PBEsol predicts that perovskite sodium manganese trifluoride (remark: in its own antiferromagnetic order) has a magnetization M of 0.0 μB/atom.
Experiment gives MgMoO4 (C2/m) a static permittivity of 7.07 (ceramic, at microwave frequency). PBEsol predicts that wolframite-type magnesium molybdate (space group P2/c) has an ε(0) of 15.
As measured, K2CuIn3Se6 (C2/c) has a volume of 28.88 Å³/atom (293 K, diffraction). vdW-DF2 predicts that K2CuIn3Se6 (space group C2/c) has a volume per atom of 32 Å3/atom.
rev-vdW-DF2 predicts that BaZnF4 (barium zinc fluoride) (space group Cmc2_1) has a formation energy per atom of -3.2 eV atom⁻¹.
vdW-DF-cx predicts that PbVO2(SeO3)F (space group Pbca) has a formation energy per atom of -1.8 eV atom⁻¹.
When CsSnI3 (Pnma) is measured, a = 10.35, b = 4.763, c = 17.684 Å (300 K, X-ray diffraction, on the paper's own axes). HSE06 predicts that yellow-phase cesium tin iodide (space group Pnma) has a lattice parameter a of 10.777 Å, a lattice parameter b of 4.788 Å and a c lattice constant of 17.950 Å.
Experiment gives YB6 (Pm-3m) a bulk modulus of 165.9 GPa (cubic CaB6-type, 300 K, synchrotron X-ray diffraction in diamond anvil cell). r2SCAN predicts that YB6 (yttrium hexaboride) (space group Pm-3m) has a bulk modulus K of 179 GPa.
Measurements on HgSO4 (Pmn21) find a formation enthalpy of -704.2 kJ/mol (orthorhombic, 298 K). BEEF-vdW gives HgSO4 (space group Pmn21) a formation energy per atom of -0.9 eV atom⁻¹.
RPBE predicts that β-dimolybdenum nitride has a spin magnetic moment of Mo of 0.00 Bohr magnetons.
Experimentally, CdIn2O4 (Fd-3m) has a = 9.167 Å (spinel). AM05 predicts that spinel CdIn2O4 (space group Fd-3m) has a lattice parameter a of 9.200 Å.
Experimentally, GeTe (Fm-3m) has a = 6.02 Å (cubic). LDA predicts that beta-germanium telluride has a lattice parameter a of 5.863 Å.
In experiments on LiCl (Fm-3m), the cohesive energy is 3.65 eV per atom (from formation heats). r2SCAN gives rocksalt lithium chloride a cohesive energy (E_c) of 3.51 eV atom⁻¹.
Experiment gives ZnS2 (Pa-3) a = 5.954 Å (pyrite, synthesized under high pressure). rVV10 predicts that pyrite-type zinc disulfide has a lattice parameter a of 6.035 Å.
Measurements on AlN (P63mc) find a band gap of 6.0 eV (direct). HSE06 with spin-orbit coupling gives 2H-aluminum nitride (r2SCAN-optimized structure) a computed lowest direct bandgap of 5.60 eV.
Measurements on HfAl2 (P63/mmc) find a = 5.25, c = 8.68 Å. PBEsol gives hexagonal Laves phase HfAl2 a lattice parameter a of 5.213 Å and a c lattice constant of 8.625 Å.
Measurements on ZrIrSn (P-62m) find a volume of 18.88 Å³/atom (diffraction). r2SCAN gives ZrIrSn (space group P-62c) a volume per atom of 19 Å3/atom.